Q: What does HSE06@PBE give for ordered In0.5Al0.5N [R-3m, No. 166] ((0001) plane strained biaxially by +1%, remaining dimensions unchanged)?
A: The theoretical min. direct gap is 3.327 eV.
When In0.5Al0.5N (alloy, wurtzite, P63mc) is measured, the optical gap is 2.56 eV (film, sputtered on sapphire, degenerate n-type 10^20-10^21 cm-3, Burstein-Moss shifted).

Q: What does PBEsol give for antifluorite Na2Se [Fm-3m, No. 225] (+1% isotropic strain within the (110) plane)?
A: The electron effective mass is 0.23 m_0.

Q: What does HSEsol give for Al2GaScO6 [R3, No. 146] ((0001) plane strained biaxially by +4.5%, remaining dimensions unchanged)?
A: The theoretical min. direct gap is 4.715 eV.

Q: What does PBE give for MoZrHf2N4 [P4mm, No. 99] (at p = 4 GPa)?
A: The mean atomic volume is 11 Å³ per atom.

Q: What does PET-OMat-S (machine-learned potential) give for Zr2MoWFe8 [P3m1]?
A: The formation energy from the elements is -0.1 eV/atom.

Q: What does r²SCAN give for ordered NiSi0.25Ge0.75 [Pm, No. 6]?
A: The mean density of states in a window of roughly ±0.2 eV centred on E_F is 0.253 states/eV per atom.

Task: estimate the r²SCAN result for orthorhombic PtSi [Pnma, No. 62] (at p = 6 GPa).
Answer: mean atomic volume 15 Å³ per atom
Experimentally, PtSi (Pnma) at ambient pressure has a volume of 14.79 Å³/atom (diffraction).

Task: estimate the PBE+U result for SrVF6 [Cmme].
Answer: mean atomic volume 13 Å³ per atom

Task: estimate the LDA result for Heusler SnCo2Ti.
Answer: theoretical band gap 0.0 eV

Task: estimate the PBEsol result for Ba2PbHfO6 [Fm-3m].
Answer: softest optical mode frequency at q = 0 (negative if unstable) -98.28 cm^-1

Q: What does PBE give for Zn5AgNi4 [P4/mmm, No. 123] ([110] axis strained uniaxially by +0.75%)?
A: The mean density of states in a window of roughly ±0.2 eV centred on E_F is 0.355 states/eV per atom, the energy relative to the unstrained structure is 0.205 meV/atom and the tension-positive uniaxial stress is 0.699 GPa.

Q: What does MACE-MPA-0 (machine-learned potential) give for Ga2InScO6 [R3, No. 146]?
A: The B_0 is 177 GPa.

Q: What does LDA give for MgP2TiSe6 [C2, No. 5] (remark: not the ground state)?
A: The DOS at the Fermi level is 0.599 states/eV per atom, the degree of spin polarisation around E_F is 66.39 % and the maximum local spin moment is 0.652 μ_B.

Q: What does SCAN give for FeTe2 [P6_3/mmc, No. 194]?
A: The DOS at the Fermi level is 0.362 states/eV per atom, the degree of spin polarisation around E_F is 50.64 % and the maximum local spin moment is 2.485 μ_B.

Q: What does PBE+D3(BJ) give for ordered HTa0.5Nb0.5S3 [R3, No. 146]?
A: The formation energy from the elements is -0.6 eV/atom.

Task: estimate the PBE result for low quartz (SiO2).
Answer: mean atomic volume 13 Å³ per atom
Experiment gives it a volume of 12.56 Å³/atom (diffraction).